Simulation summary

formula  space group  expt.  theory  result
perovskite NaO3Os  -  band gap 0.1 eV (extrapolated to 0 K, by optical conductivity)  HSEsol  calculated smallest direct gap 1.69 eV
BaH2  Pnma  -  BLYP  calculated band-gap energy 3.19 eV
hexagonal dinickel phosphide  -  formation enthalpy -44 kcal/mol (298 K)  revPBE  formation energy per atom -0.46 eV per atom
eitelite C2MgNa2O6  -  volume 10.54 Å³/atom (diffraction)  LAK  atomic volume 10.2 Å^3/atom